Computed values

| Crystal | Space group | Case | Method | Remark | Result | observed |
|---|---|---|---|---|---|---|
| Ag<sub>2</sub>PbSe<sub>2</sub>SiTe<sub>2</sub> | C2, #5 | - | LDA | - | electron effective mass m* 0.46 m₀ | - |
| intermetallic Ba<sub>3</sub>Bi<sub>2</sub> | R-3c, #167 | - | GGA-PBEsol | without LO-TO splitting | highest phonon wavenumber at q = 0 (without LO–TO splitting) 102 cm⁻¹ | - |
| GeMg<sub>2</sub>O<sub>6</sub>Ti | C2/m, #12 | - | HSE06 | - | theoretical band gap 3.9 eV | - |
| Lu2S2Te | Immm | - | PET-OMat-S (machine-learned potential) | - | atomic volume 28 A^3/atom | - |
| C<sub>2</sub>N<sub>2</sub>S | Cmce, #64 | lattice fixed to that of C<sub>2</sub>N<sub>2</sub>Se | HSE06+D3 | - | theoretical band gap 5.3 eV | - |
| WP | Fm-3m | - | HSEsol | - | theoretical band gap 0.0 eV | WP (Pnma): band gap = 0 eV (a metal, no gap) |
| intermetallic Mo<sub>3</sub>Cr<sub>2</sub> | P4/mmm, #123 | uniaxial [001] strain of +2.4% | OFR2 | - | atomic volume 14 A^3/atom | - |
| intermetallic Y<sub>2</sub>W | I4/mmm, #139 | at 8 gigapascals | r²SCAN | - | frequency of the lowest Γ-point optical mode (negative values denote imaginary frequencies) 116.2 cm⁻¹ | - |